Calculated properties

rVV10 predicts that monoclinic C7H3F2N (space group P21/m) (under 2 GPa pressure) has a lowest optical phonon at the zone centre (negative if imaginary) of 42.89 cm⁻¹.

PBEsol predicts that monoclinic Ca4SbBr5 (space group C2/m) (+3% uniaxial strain parallel to [010]) has a mean electron mass of 0.47 m_e.

r2SCAN gives tetragonal Mo5Ge3 (space group I4/mcm) (-0.75% uniaxial strain parallel to [001]) a volume of 15.0 Å³/atom.

HSE06 gives hexagonal HgCaPH (space group P63mc) (remark: doubtful: it includes the strain energy of another functional's geometry) an energy of formation of -0.50 eV/atom.

rMS-RPBEl predicts that HfFeAl5 (space group P4/mmm) (remark: doubtful: the average over energy may be far from the value at the Fermi level itself, and can even change the other way) has a density of states within about 0.2 eV of the Fermi level of 0.394 states/eV per atom.

DD-PBE0 predicts that trigonal MgCa2O3 (space group P-3m1) has a calculated smallest direct gap of 6.924 eV.

GW (G₀W₀@PBEsol) predicts that rhombohedral TaBiBa2O6 (under 4 GPa pressure) has an onset of strong absorption (10 per μm) of 4.113 eV, a reflectance at 589 nm of 15.06 %, a refractive index at 589 nm of 2.268, an extinction coefficient at 589 nm of 0.000, a refractive index at 193 nm of 2.706 and an extinction coefficient at 193 nm of 1.354.

PBEsol+DMFT predicts that Ag2Li2TiS4 (space group I-42m) (-2% uniaxial strain along [001]) has a largest lasting moment of a d shell in the paramagnet of 0.057 μB and a largest instantaneous moment of a d shell of 1.515 μB.

PBEsol predicts that monoclinic SmHO2 (space group P21/m) has an elastic Debye temperature of 387.6 K.

PET-OMat-S (machine-learned potential) predicts that trigonal Pd2Cu7 (space group P-31m) has a volume of 12.7 Å³/atom.

LMBJ gives monoclinic C6N4 (space group P21/c) (under 8 GPa pressure) a calculated smallest direct gap of 1.851 eV.

r2SCAN gives rhombohedral Nb4TaN5 (space group R-3m) an energy of formation of -1.12 eV/atom.

PET-MAD-S 1.6+D3(BJ) (machine-learned potential) gives triclinic ZnAs2F12 (space group P-1) a volume of 11.9 Å³/atom.

PBEsol+DMFT gives monoclinic PdMnZr4P2 (space group Pm) a largest lasting moment of a d shell in the paramagnet of 1.264 μB, a largest instantaneous moment of a d shell of 2.321 μB and a mass enhancement of the quasiparticles of 1.567.

PBEsol gives cubic Al4Cu3Pt (space group Im-3m) a volume of 13.3 Å³/atom.

HSE06 gives cubic Ta3Ba4LiO12 (space group Im-3m) a calculated band gap of 4.48 eV.

r2SCAN gives rhombohedral BiAlO3 (space group R3c) (-1.2% uniaxial strain along [11-20]) a mean electron mass of 0.37 m_e.

HSE06 gives monoclinic Ni2La2O5 (space group C2/c) (under 4 GPa pressure) a calculated band gap of 2.13 eV.

r2SCAN gives orthorhombic GaAlCuY (space group Cmc21) an energy of formation of -0.53 eV/atom.

SevenNet-l3i5 (machine-learned potential) predicts that orthorhombic Pd3Pt3Zr2 (space group Pmmm) has a shear modulus (Hill average) of 58.98 GPa, a Young's modulus (Hill average) of 160.4 GPa, a Poisson's ratio (Hill average) of 0.360, a longitudinal speed of sound in a polycrystal of 4.449 km/s, a transverse speed of sound in a polycrystal of 2.080 km/s and an elastic Debye temperature of 273.6 K.

rVV10 predicts that triclinic C7H6N4Te3 (space group P-1) has a bulk modulus of 12 GPa.

r2SCAN gives Rb3KIn4P4H4 (space group R3m) (remark: doubtful: two programs disagree under PBEsol) a hole mass (harmonic mean over directions) of 0.270 m_e.

HSE06+D3(BJ) predicts that C8H20Cl4Se2Sn (space group P21/c) (at 1 GPa) has a mean electron mass of 1.79 m_e.

OFR2 predicts that hexagonal GaHf4GeB2 (space group P-6m2) has a density of states within about 0.2 eV of the Fermi level of 0.478 states/eV per atom.

PBEsol gives GeSi5C2 (space group Pm) (remark: doubtful: the k-mesh, or the interpolation on it, may be too coarse) a density of states within about 0.2 eV of the Fermi level of 0.204 states/eV per atom.

HSE06 predicts that rhombohedral Ga2Ru3Nb3 (space group R3m) (in the V3Ru3Ga2 lattice) has a calculated band gap of 0.00 eV.

PBEsol gives rhombohedral Al2Sc3Y3N8 (space group R3m) a shear modulus (Hill average) of 123.1 GPa, a Young's modulus (Hill average) of 306.0 GPa, an elastic constant C11 of 361.6 GPa, an elastic constant C12 of 127.8 GPa, an elastic constant C13 of 97.53 GPa and an elastic constant C33 of 414.1 GPa.

PBEsol predicts that Nb2RuPd3Si4 (space group P-4m2) (at 15 GPa) has a reflectance at 589 nm of 55.81 %, a refractive index at 589 nm of 3.946, an extinction coefficient at 589 nm of 3.355, a refractive index at 193 nm of 1.955 and an extinction coefficient at 193 nm of 2.140.

DSH predicts that CuGaSTe (space group Cc) has a calculated smallest direct gap of 1.991 eV.

PET-MAD-S 1.6+D3(BJ) (machine-learned potential) predicts that CdI2-type SiS2 (space group P-3m1) has a volume of 17.9 Å³/atom. In the lab, SiS2 (I-42d) shows a volume of 21.34 Å³/atom (diffraction).

r2SCAN gives Hf5As4 (space group I4/m) a density of 9.817 g/cm³, a mean distance to the nearest neighbour of 2.676 Å, a lattice constant a of 10.48 Å, a lattice constant c of 3.675 Å and a mean distance from the As site to its 6 nearest neighbours of 2.734 Å.

PBEsol predicts that FeAl2B2 (space group P4/mbm) has an elastic constant C13 of 90.95 GPa, an elastic constant C33 of 377.9 GPa, an elastic constant C44 of 91.93 GPa, a largest spin moment on one atom of 0.090 μB, a Poisson's ratio (Hill average) of 0.232 and a longitudinal speed of sound in a polycrystal of 9.142 km/s.